Crystal; Space group; Case; Method; Remark; Result; observed
1T-PtSe2; P-3m1; -; LDA+SOC; -; N(E) within ~0.2 eV of EF 0.261 states/eV per atom; -
In6Te3Se2S; Cm, #8; 2D form, 2L; DFT (LDA); doubtful; conduction band minimum below the vacuum level 4.64 eV; -
Ge3Sn2SiN8; Pm, #6; neutral H at an interstitial site, 28-atom cell, μi = μi(pure element); DFT-PBE; doubtful: it includes the strain energy of another functional's geometry; formation enthalpy 0.82 eV; -
PbYPS; -; thin (110)-oriented layer, slab thickness of about 12 Å, indexed in the ordered cell, Y atoms nearest the surface replaced with In; DFT-PBE; -; N(E) within ~0.2 eV of EF 0.251 states/eV per atom; -
Li2O; Fm-3m, #225; -; DFT-r2SCAN; -; calculated energy band gap 5.69 eV; band gap 8.0 eV (single crystal)
ordered In0.25Ga0.75S; P3m1, #156; neutral missing In atom, 32-atom cell, μi = μi(pure element); r2SCAN+D3(BJ); -; formation enthalpy 3.68 eV; -
wurtzite CdS(11-20) slab; P6_3mc, #186; slab thickness = 8.3 Å; GLLB-SC; -; calculated smallest valence-to-conduction band gap at the same k-point 3.510 eV; bulk CdS (hexagonal, P63mc): band gap 2.42 eV
cubic WNa2O4; -; -; DFT-r2SCAN; -; static k value 5.6; static permittivity 5.6 (powder, microwave dielectric measurement at 13.1 GHz)